tetragonal MnFePtNi in #99, substitutional silver impurity at the iron site, on 1 of 8 sublattice sites by LDA -> lattice constant a 2.624 Å, lattice constant c 6.985 Å, mean distance from the doped site to its 12 nearest neighbours 2.630 Å, change in volume per atom 1.429 %
RuCuAl in Fmmm, neutral Ru-on-Al antisite, 24-atom cell by PBE -> density of states within about 0.4 eV of the Fermi level 0.789 states/eV per atom
hexagonal ordered In0.5Ga0.5Te in #186, isolated sheet, 3 layers thick by PBE+D3(BJ) (remark: doubtful) -> ionization energy 4.7 eV
HgZnSe2 in P3m1, Cd substituting for Zn (site 2 of 2), 1 in 8 by PBE -> substitution energy 0.1 eV
monoclinic HfSnGe2O8 in #8 by PBE -> shear modulus (Hill average) 60.58 GPa, Young's modulus (Hill average) 161.6 GPa, Poisson's ratio (Hill average) 0.334, longitudinal speed of sound in a polycrystal 6.211 km/s, transverse speed of sound in a polycrystal 3.102 km/s, elastic Debye temperature 446.0 K
NbWSe2Te2 in P3m1, As substituting for Se (next to 3 Nb), 25% As by vdW-DF (remark: doubtful: the average over energy may be far from the value at the Fermi level itself, and can even change the other way) -> density of states within about 0.4 eV of the Fermi level 0.413 states/eV per atom
trigonal GaAl2As3 in #156, (11-20) slab, thickness t = 8.0 Å by optB88-vdW -> electron affinity 4.2 eV
trigonal HfWVC3 in #156 by PBE -> volume 11 Å³ per atom
Sr2InPO6 in Fm-3m, (110) surface, 8.2 Å film by PET-OMat-S (machine-learned potential) -> surface energy 1.4 J/m²
monoclinic As2Sb2SeTe5 in #6 by PBEsol+D3(BJ) -> volume 28 Å³ per atom
tetragonal TiNbO4 in #119, (1 0 0) slab, thickness t = 3.9 Å by PBE -> mean distance to the nearest neighbour 1.885 Å, distance between the film's outermost nuclei 2.353 Å, shortest distance between two atoms 1.807 Å
hexagonal GaVC2 in #186 by PET-MAD-S 1.6 (machine-learned potential) (remark: without LO-TO splitting) -> highest zone-center phonon 852 cm⁻¹
chalcopyrite cadmium germanium phosphide in #122 by PBE+D3 -> computed widest gap near the Fermi level 0.875 eV, computed gap between filled and empty levels 0.875 eV; vs experimental value: band gap = 1.72 eV
trigonal In3P2As in #156, (11-20) slab, thickness t = 4.2 Å by LDA (remark: doubtful: it includes the strain energy of another functional's geometry) -> surface energy 0.6 J/m²
Cd2Zn4Se3Te3 in P3m1 by vdW-DF-cx (remark: doubtful: it includes the strain energy of another functional's geometry) -> formation energy -0.4 eV per atom
orthorhombic ordered In0.5Ga0.5N in #31, (1 0 0) slab, thickness t = 8.5 Å by PBE -> computed smallest direct gap 0.719 eV; vs experimental value: In0.5Ga0.5N (alloy, wurtzite, P63mc): band gap = 1.75 eV (film, 295 K, optical absorption)
beta-iron monoboride in #62, (0 0 1) slab, thickness t = 5.9 Å by LDA -> work function 5.1 eV; vs experimental value: FeB (Pnma): work function = 3.6 eV
orthorhombic TiW2 in #69, (1 0 0) slab, thickness t = 4.8 Å by PBE -> work function 3.6 eV
HfTi2N3 in P-3m1 by PBEsol -> lowest optical phonon at the zone centre (negative if imaginary) 146.4 cm⁻¹
trigonal ordered HfS0.5Se1.5 in #156, neutral interstitial sulfur, -2% biaxial (0001) strain, 24-atom supercell, elemental reference states by PET-OMAD-S+D3(BJ) (machine-learned potential) -> formation energy 1.1 eV
rhombohedral ordered MgS0.5Se0.5 in #160, (11-20) slab, thickness t = 4.1 Å by PBE -> ionization energy 6.5 eV
Pt2Mo-type VNi2 in Immm, (001) surface, 7.5 Å film by PBE -> density of states within about 0.2 eV of the Fermi level 1.414 states/eV per atom
trigonal In2GaAlSb4 in #156 by MACE-MPA-0 (machine-learned potential) -> bulk modulus 44 GPa
orthorhombic Al3AsSb2 in #44, (0 1 0) slab, thickness t = 6.4 Å by rSCAN -> ionization energy 5.4 eV
alpha-zirconium monosilicide in #62, (0 0 1) slab, thickness t = 7.9 Å by LDA (remark: doubtful: it includes the strain energy of another functional's geometry) -> surface energy 2.6 J/m²
Al2PAs in P3m1, neutral As vacancy (site 3 of 3), 48-atom cell, from the pure elements by PET-OMat-S+D3(BJ) (machine-learned potential) -> formation energy 3.6 eV
monoclinic W3MoSe4S4 in #6 by PBE+D3(BJ) -> volume 19 Å³ per atom
β-lutetium pyrosilicate, (1 1 0) slab, thickness t = 10.6 Å by PW91 (remark: doubtful: it includes the strain energy of another functional's geometry) -> surface energy 1.1 J/m²
beta-LiAg in #221, (1 1 0) slab, thickness t = 11.2 Å by revPBE -> density of states within about 0.2 eV of the Fermi level 0.308 states/eV per atom
trigonal W2Mo2S7Te in #156, substitutional nitrogen impurity at the sulfur site (site 1 of 7), on 1 of 21 sublattice sites by LDA (remark: doubtful: it includes the strain energy of another functional's geometry) -> substitution energy 1.6 eV
monoclinic Mo3S4Te2 in #8 by MACE-MPA-0+D3(BJ) (machine-learned potential) -> formation energy -0.7 eV per atom
trigonal MgCdZn2O4 in #156 by PBEsol -> electron effective mass 0.16 electron masses